## cubic lithium arsenide (Li3As) [Pm-3n], in the Li3P lattice
r²SCAN results
computed lowest direct band-gap energy E_dir: 1.327 eV

## rhombohedral ordered In0.25Ga0.25Al0.5N [R3m], -1.2% (0001) biaxial strain
HSE06 results
computed lowest direct band-gap energy E_dir: 2.139 eV

## orthorhombic ordered AlP0.5As0.25Sb0.25 [Amm2], +1.5% (001) biaxial strain
M06-2X results
computed lowest direct band-gap energy E_dir: 3.484 eV

## tetragonal Ga4GeAs2Se [I-42m]
MGGAC results
computed lowest direct band-gap energy E_dir: 1.917 eV

## monoclinic YHOSe [P21/m], -1.5% (001) biaxial strain
DD-r2SCANH results
computed lowest direct band-gap energy E_dir: 4.384 eV

## SrCaAuSb [F-43m], +0.75% uniaxial strain along [100]
TASK results
computed lowest direct band-gap energy E_dir: 1.272 eV

## tetragonal Rb2AsOF5 [I4mm]
HISS results
computed lowest direct band-gap energy E_dir: 6.521 eV

## monoclinic Ba2SrAl2O6 [C2/m]
HSE06 results
computed lowest direct band-gap energy E_dir: 4.272 eV

## BaRuCdH6 [Cm]
LDA results
computed lowest direct band-gap energy E_dir: 1.184 eV

## CaGa2B2O7 [R32]
PBEsol results
computed lowest direct band-gap energy E_dir: 3.961 eV

## Pb4Hg2Se4TeS [Cm], on the lattice of Cd4Hg2Se4TeS
r²SCAN results
computed lowest direct band-gap energy E_dir: 0.631 eV

## monoclinic gallium monochloride (GaCl) [C2/m]
HSE06+D3(BJ) results
computed lowest direct band-gap energy E_dir: 1.321 eV

## orthorhombic InB4N3P2 [Imm2]
HSE06 results
computed lowest direct band-gap energy E_dir: 1.856 eV

## OsAsSe [P21/c]
r²SCAN results
computed lowest direct band-gap energy E_dir: 1.383 eV

## cubic barium aluminum niobate (Ba2AlNbO6) [Fm-3m]
r²SCAN results
computed lowest direct band-gap energy E_dir: 3.458 eV

## monoclinic ordered Ba1.5Sr0.5AuO2Cl [Cm]
DD-r2SCANH+SOC results
computed lowest direct band-gap energy E_dir: 4.578 eV

## cubic Cs2AgRhF6 [Fm-3m]
DD-r2SCANH results
computed lowest direct band-gap energy E_dir: 5.849 eV

## trigonal Pb2SnSTe2 [P3m1], under an applied pressure of 1.5 GPa
HISS results
computed lowest direct band-gap energy E_dir: 0.736 eV

## tetragonal CuZn2AlSe4 [I-42m]
MS0 results
computed lowest direct band-gap energy E_dir: 1.426 eV

## 2H-tungsten telluride, [0001] axis strained uniaxially by -1.6%
r²SCAN results
computed lowest direct band-gap energy E_dir: 1.044 eV

## K2GaYO4 [P2/m]
HSE06 results
computed lowest direct band-gap energy E_dir: 4.182 eV

## trigonal Hf2SnPtS8 [P3m1]
r2SCAN+rVV10 results
computed lowest direct band-gap energy E_dir: 1.700 eV

## monoclinic BiSbSeTe2 [P2/m], [010] axis strained uniaxially by +1.5%
HSE12 results
computed lowest direct band-gap energy E_dir: 0.583 eV

## tetragonal ordered Mg0.4Cd0.2Zn0.4O [I-4m2]
HSE06 results
computed lowest direct band-gap energy E_dir: 2.751 eV
reciprocal of the direction-averaged inverse hole effective mass: 0.996 m0
modulus of rigidity (Hill average): 40.73 GPa
aggregate Young's modulus Y (VRH): 110.5 GPa
stiffness matrix element C11: 205.6 GPa
stiffness matrix element C12: 65.15 GPa

## cubic Be3ZnTe4 [P-43m]
SCAN0 results
computed lowest direct band-gap energy E_dir: 3.472 eV

## monoclinic ScYAl2N4 [P2/m]
WC results
computed lowest direct band-gap energy E_dir: 0.602 eV

## hexagonal K2HfH6 [P-62m], +0.5% (0001) biaxial strain
N12-SX results
computed lowest direct band-gap energy E_dir: 5.349 eV

## anatase-type ZrO2 [I41/amd]
DD-RSH-CAM results
computed lowest direct band-gap energy E_dir: 7.165 eV
lab value: ZrO2 (monoclinic, P21/c): smallest direct gap = 5.3 eV (electron energy loss spectroscopy)

## orthorhombic Cd5Hg2S6Se [Imm2]
GW (G0W0 from r2SCAN) results
computed lowest direct band-gap energy E_dir: 0.979 eV

## tetragonal beryllia (BeO) [P42/mnm], +2.4% biaxial strain in (100), no Poisson relaxation
PBEsol results
computed lowest direct band-gap energy E_dir: 6.632 eV
lab value: unstrained BeO (P63mc): band gap = 10.59 eV (ground-state structure, not zinc-blende; at Γ)

## In3AlSb2As2 [C2]
HSE06 results
computed lowest direct band-gap energy E_dir: 0.764 eV
reciprocal of the direction-averaged inverse hole effective mass: 0.109 m0

## tetragonal germanium diselenide (GeSe2) [I-42d], +1.5% (110) biaxial strain
rVV10 results
remark: doubtful: it relaxed to a cell whose proportions differ from the given one's by over 8%
computed lowest direct band-gap energy E_dir: 1.095 eV
lab value: unstrained GeSe2 (P21/c): band gap = 2.5 eV (crystalline)